Simulation summary

InAl6P7 in R3m, -1% uniaxial strain along [11-20]
functional: r2SCAN meta-GGA
volume per atom: 21.1 Å^3/atom

YbNbO4 in I41/amd
functional: r2SCAN meta-GGA
conduction-band effective mass: 1.03 m₀

Mg2ScPd3 in P4/mmm
functional: BEEF-vdW
volume per atom: 17.2 Å^3/atom

Gd3S2F4 in I4/mmm
functional: HSE06 hybrid DFT
density of electronic states g(E) within roughly 0.2 eV on either side of the Fermi level: 0.179 states/eV per atom
electron spin polarization in an energy window around EF: 62.30 %
largest local spin magnetic moment μ_spin: 7.064 Bohr magnetons

Zr4TiC4 in I4/m
functional: r2SCAN meta-GGA
enthalpy of formation: -0.95 eV atom⁻¹

KLaSSe in R3m
functional: r2SCAN meta-GGA
theoretical band-gap energy: 2.76 eV

TaNi2Al2Ge in I4/mmm
functional: MS0
theoretical band-gap energy: 0.00 eV

SnGe9Si2 in P-4m2
functional: PET-OMAD-S (machine-learned potential)
arithmetic mean of the Voigt and Reuss shear moduli: 36.80 GPa
Young's modulus (Voigt–Reuss–Hill average): 92.84 GPa
elastic stiffness constant C11: 120.1 GPa
elastic stiffness constant C12: 28.62 GPa
elastic stiffness constant C13: 46.46 GPa
elastic stiffness constant C33: 100.1 GPa

TiSb in P213, lattice fixed to that of ZrSb
functional: PET-OMat-S (machine-learned potential)
B0: 50 GPa

InMn2Rh3 in P4/mmm, +1.6% uniaxial strain along [001], other dimensions held
functional: DFT (PBEsol)
magnetic moment per atom: 1.38 μB/atom

Co5Mo3 in P4/mmm
functional: BEEF-vdW
density of electronic states g(E) within roughly 0.4 eV on either side of the Fermi level: 1.144 states/eV per atom
electron spin polarization in an energy window around EF: -29.02 %
largest local spin magnetic moment μ_spin: 1.534 Bohr magnetons

MnTiF6 in Fm-3m
functional: SOGGA
arithmetic mean of the Voigt and Reuss shear moduli: 30.13 GPa
Young's modulus (Voigt–Reuss–Hill average): 80.54 GPa
elastic stiffness constant C11: 184.2 GPa
elastic stiffness constant C12: 31.16 GPa
elastic stiffness constant C44: 14.24 GPa
largest local spin magnetic moment μ_spin: 4.521 Bohr magnetons

Rh3ReAs4 in Pm, +1% (001) biaxial strain
functional: PET-OMAD-S (machine-learned potential)
strain energy: 2.415 meV/atom
avg. in-plane stress (+ = tension): 2.498 GPa

NbFeIrNi in Pmmm, magnetic configuration: parallel
functional: DFT (PBEsol)
unit-cell edge length a: 3.691 Å
lattice parameter b: 3.722 Å
cell parameter along the c axis: 3.779 Å
ρ_calc: 12.79 g/cm3
mean distance to the closest neighbouring atom: 2.621 Å

Mo3S2Se2Te2 in P3m1
functional: r²SCAN+D3(BJ)
unit-cell edge length a: 3.325 Å
cell parameter along the c axis: 20.36 Å
ρ_calc: 6.516 g/cm3
mean distance to the closest neighbouring atom: 2.553 Å

B2 NiMn in Pm-3m
functional: r2SCAN meta-GGA
volume per atom: 12.5 Å^3/atom
lab value: volume 13.23 Å³/atom (diffraction)